Simulation summary

Experimentally, LiH (Fm-3m) has a volume of 8.45 Å³/atom (diffraction). Calculations on LiH (Fm-3m) with PBE+D2 yield a volume of 7.0 Å³/atom.